Calculated properties

| crystal | space group | case | functional | V/N [Å³/atom] | experiment |
|---|---|---|---|---|---|
| monoclinic Rh2Co | Cm, No. 8 | ↑↑ spin arrangement | DFT-LDA | 12.4 | - |
| trigonal TaSiGe | P3112, No. 151 | - | r2SCAN+SOC | 15.2 | - |
| Cu3Si2GeP6 | C2 | - | DFT (PBEsol) | 17.6 | - |
| hexagonal Mg2Sc2O5 | P63/mmc, No. 194 | -1.5% [1-100] uniaxial strain | HSE06 hybrid DFT | 12.2 | - |
| high-temperature V3O5 | - | under 5 GPa pressure | PET-OMat-S (machine-learned potential) | 10.6 | V3O5 (C2/c) at ambient pressure: volume = 10.17 Å³/atom (diffraction) |
| orthorhombic SrPbHf2O6 | Imm2, No. 44 | - | HSE06 hybrid DFT | 13.7 | - |
| In2BiSb | P21/m | - | MACE-MPA-0 (machine-learned potential) | 31.5 | - |
| orthorhombic Ba4AgAuO6 | Cmcm, No. 63 | under 15 GPa pressure | PET-OMAD-S (machine-learned potential) | 15.4 | Ba4AgAuO6 (Cmcm) at ambient pressure: volume = 18.22 Å³/atom (diffraction) |
| dhcp Co | - | - | MEAM (force field) | 11.1 | Co (Fm-3m): volume = 11.13 Å³/atom (diffraction) |
| ZnO2 | Pa-3 | -1.5% uniaxial strain along [111] | DFT (PBEsol) | 9.6 | - |
| Pb2TiO4 | I4/mmm | at 12 GPa | TPSS | 13.0 | - |
| rhombohedral VBSe | R-3m, No. 166 | - | rVV10 | 13.6 | - |
| R-phase NiTi | P-3, No. 147 | (0001) in-plane biaxial strain of +2% | r2SCAN meta-GGA | 13.5 | unstrained NiTi (P-3): volume = 13.66 Å³/atom (diffraction) |
| CoPtNi2Si4 | I4mm | - | PET-OMat-S (machine-learned potential) | 12.4 | - |
| monoclinic Sr2SiCN4 | C2/m, No. 12 | - | MACE-MPA-0 (machine-learned potential) | 19.0 | - |
| orthorhombic C5H12Cl2N2Pd | P212121, No. 19 | under 3 GPa pressure | r2SCAN+rVV10 | 8.5 | C5H12Cl2N2Pd (P212121) at ambient pressure: volume = 10.13 Å³/atom (150 K, diffraction) |
| orthorhombic SnGe11 | C222, No. 21 | (010) in-plane biaxial strain of -1.5% | r2SCAN meta-GGA | 23.3 | - |
| tetragonal ScRhGaAl4 | P4/mmm, No. 123 | - | DFT (PBEsol) | 16.6 | - |
| orthorhombic Pb3ZrTi2O9 | Cmmm, No. 65 | under 6 GPa pressure | r2SCAN meta-GGA | 12.6 | - |
| tetragonal C4H12Cl2CuN20 | P4nc, No. 104 | - | r2SCAN+D3(BJ)-ATM | 10.0 | volume = 10.27 Å³/atom (294 K, diffraction) |
| tetragonal Ti4NiAg | P4/mmm, No. 123 | - | DFT (PBEsol) | 15.4 | - |
| orthorhombic CO2 | Pnma, No. 62 | - | PET-OMat-S+D3(BJ) (machine-learned potential) | 15.4 | CO2 (Pa-3): volume = 14.82 Å³/atom (150 K, diffraction) |
| cubic Li2PtH6 | Fm-3m, No. 225 | - | DFT (PBEsol) | 8.0 | - |
| cubic SrTiO3 | Pm-3m, No. 221 | (111) in-plane biaxial strain of +2.4% | mBEEF | 12.5 | unstrained SrTiO3 (Pm-3m): volume = 11.91 Å³/atom (diffraction) |